{"formula": "AlLaSe₂", "sg": "Pmn2₁, no. 31", "xc": "RS-DDH+SOC", "computed Eg^dir [eV]": 1.748}
{"formula": "Heusler Co₂FeGa", "case": "uniaxial [111] strain of +0.75%", "xc": "HSE06", "softest optical mode frequency at q = 0 (negative if unstable) [cm-1]": 194.2}
{"formula": "AgCsKSb", "sg": "P2₁/m, no. 11", "case": "-3.6% (001) biaxial strain, out-of-plane dimension fixed", "xc": "PBEsol", "remark": "without LO-TO splitting", "maximum zone-center phonon frequency (no LO-TO splitting) [cm-1]": 207}
{"formula": "Ga₅IrTi₃", "sg": "P6̄2m, no. 189", "xc": "LDA", "electronic density of states near the Fermi level (within about 0.2 eV) [states/eV per atom]": 0.670}
{"formula": "Pt2GeO6", "sg": "C2/m", "xc": "evGW0@r²SCAN", "computed band-gap energy [eV]": 3.5}
{"formula": "AlAs₂Ga₃P₂", "sg": "P3m1, no. 156", "case": "uniaxial [11̄00] strain of +0.8%", "xc": "r²SCAN50", "computed Eg^dir [eV]": 4.045}
{"formula": "CoPtRh₂", "sg": "I4̄m2, no. 119", "xc": "r2SCAN", "electronic density of states near the Fermi level (within about 0.2 eV) [states/eV per atom]": 1.039, "average Fermi velocity [10⁵ m/s]": 3.270, "spin polarization ratio near the Fermi energy [%]": -2.64, "maximum local spin moment [Bohr magnetons]": 2.236}
{"formula": "RbHgBiBr3Cl3", "sg": "P1", "xc": "PBEsol+D3(BJ)", "remark": "doubtful: it includes the strain energy of another functional's geometry", "formation energy from the elements [eV/atom]": -1.1}
{"formula": "CdI2-type hafnium disulphide", "xc": "LDA+SOC", "computed band-gap energy [eV]": 0.8, "experimental value": "band gap = 2.01 eV (CdI2-type layered hexagonal, single crystal, 300 K, optical absorption)"}
{"formula": "vanadium dioxide", "sg": "P6₃mc, no. 186", "xc": "HSE06+D3(BJ)", "magnetic moment per atom [μ_B/atom]": 0.3}
{"formula": "Cd₂Mg₂SeTe₃", "sg": "Fmm2, no. 42", "xc": "r2SCAN", "effective mass of electrons [m_0]": 0.16}
{"formula": "In3Ga2N4As", "sg": "R3m", "case": "+0.75% uniaxial strain along [0001]", "xc": "PET-OMAD-S (machine-learned potential)", "volume [Å3/atom]": 16}
{"formula": "zinc thiogallate", "sg": "I4̄2m, no. 121", "xc": "LDA", "formation energy from the elements [eV/atom]": -0.8}
{"formula": "Cu₂GaInSeTe₃", "sg": "P1, no. 1", "case": "under 6 GPa", "xc": "PET-OMat-S (machine-learned potential)", "softest optical mode frequency at q = 0 (negative if unstable) [cm-1]": 35.89}
{"formula": "N₄Ta₃Ti", "sg": "P6̄m2, no. 187", "xc": "r2SCAN", "bulk resistivity at room temperature [μΩ·cm]": 57}
{"formula": "Hf₂N₂Ta", "sg": "R3̄m, no. 166", "xc": "HSE06", "formation energy from the elements [eV/atom]": -1.2}
{"formula": "barium yttrium tantalate", "sg": "C2/m, no. 12", "case": "fixed Ba₂LaTaO₆ cell", "xc": "LDA", "computed Eg^dir [eV]": 3.414, "experimental value": "unstrained Ba2YTaO6 (Fm-3m): band gap = 4.6 eV (powder, diffuse reflectance)"}
{"formula": "Ag₂GeHgS₂Te₂", "sg": "C2, no. 5", "case": "uniaxial [010] strain of -4.5%", "xc": "MACE-MPA-0 (machine-learned potential)", "volume [Å3/atom]": 28}
{"formula": "CO₆Sr₂W", "sg": "P1̄, no. 2", "xc": "PBEsol", "bulk modulus B [GPa]": 136}
{"formula": "CoMn₂Zn", "sg": "P4mm, no. 99", "case": "+0.75% biaxial strain parallel to (100)", "xc": "PET-OMat-S (machine-learned potential)", "energy relative to the unstrained structure [meV atom⁻¹]": -0.833, "direction-averaged in-plane stress σip (positive for tension) [GPa]": 0.664}
{"formula": "Pt2Cu5Ni", "sg": "I4/mmm", "case": "+1% biaxial strain in the (100) plane", "xc": "r2SCAN", "volume [Å3/atom]": 13}
{"formula": "AgHfO₅P", "sg": "C2/c, no. 15", "xc": "r2SCAN", "VRH shear modulus G [GPa]": 35.57, "Hill-averaged Young's modulus [GPa]": 95.62, "Poisson's ratio from the Hill-averaged bulk and shear moduli": 0.344, "longitudinal sound speed in the polycrystalline material [km s⁻¹]": 4.875, "transverse wave speed cT in a polycrystalline solid [km s⁻¹]": 2.378}
{"formula": "Ge₃PbSi₃Sn", "sg": "Pm, no. 6", "case": "-1% biaxial strain parallel to (001)", "xc": "PBEsol", "remark": "without LO-TO splitting", "maximum zone-center phonon frequency (no LO-TO splitting) [cm-1]": 393}
{"formula": "AgLaO", "sg": "P4/nmm, no. 129", "xc": "HISS", "elastic stiffness constant C44 [GPa]": 13.68, "Poisson's ratio from the Hill-averaged bulk and shear moduli": 0.310, "longitudinal sound speed in the polycrystalline material [km s⁻¹]": 3.737, "transverse wave speed cT in a polycrystalline solid [km s⁻¹]": 1.962, "Debye temperature from elastic wave velocities [K]": 233.8}
{"formula": "SrReGe", "sg": "P4/nmm", "xc": "GAM", "electronic density of states near the Fermi level (within about 0.2 eV) [states/eV per atom]": 1.112}
{"formula": "PbPdPt", "sg": "C2/m, no. 12", "xc": "HSE06", "electronic density of states near the Fermi level (within about 0.2 eV) [states/eV per atom]": 0.335, "VRH shear modulus G [GPa]": 29.29, "Hill-averaged Young's modulus [GPa]": 81.62, "Poisson's ratio from the Hill-averaged bulk and shear moduli": 0.394, "longitudinal sound speed in the polycrystalline material [km s⁻¹]": 3.282, "transverse wave speed cT in a polycrystalline solid [km s⁻¹]": 1.376}
{"formula": "C₄InScZr₂", "sg": "Cmmm, no. 65", "xc": "rMS-RPBEl", "formation energy from the elements [eV/atom]": -0.1}
{"formula": "Ag₂PbTe₄Zn", "sg": "I4̄2m, no. 121", "xc": "r²SCAN+SOC", "volume [Å3/atom]": 33}
{"formula": "GeNbPd", "sg": "P6̄2m, no. 189", "xc": "MACE-MPA-0 (machine-learned potential)", "formation energy from the elements [eV/atom]": -0.5}
{"formula": "CuPt₃", "sg": "I4/mmm, no. 139", "xc": "r2SCAN", "softest optical mode frequency at q = 0 (negative if unstable) [cm-1]": 72.62}
{"formula": "HfS₆Ti", "sg": "Pm, no. 6", "xc": "HSE06+D3(BJ)", "volume [Å3/atom]": 18}
{"formula": "In₆ScY", "sg": "P4/mmm, no. 123", "xc": "optB88-vdW", "formation energy from the elements [eV/atom]": -0.3}